Simulation summary

SrLaSc3RuSn2 (Pnma) | r2SCAN | formation energy: -0.54 eV per atom
HgBe₄Te₅ (C2, No. 5) | r2SCAN | formation energy: -0.38 eV per atom
CaBiGe(OH)Se₃ (C2/m, No. 12) | r²SCAN+rVV10 | formation energy: -1.04 eV per atom
MgCrPt₄ (P4/mmm, No. 123) | r2SCAN | formation energy: -0.49 eV per atom
Lu₂Ti₂O₅Se₂ (I4/mmm, No. 139) | r2SCAN | formation energy: -3.05 eV per atom
SrCuGe (P6₃/mmc, No. 194) | r2SCAN | formation energy: -0.46 eV per atom
α-aluminum orthoarsenate | r²SCAN+rVV10 | formation energy: -2.21 eV per atom; vs measured: formation enthalpy = -1431.1 kJ/mol, or -2.4721 eV/atom (298.15 K)
cubic perovskite sodium magnesium trifluoride | r2SCAN | formation energy: -3.46 eV per atom; vs measured: NaMgF3 (Pnma): formation enthalpy = -1716 kJ/mol (298 K)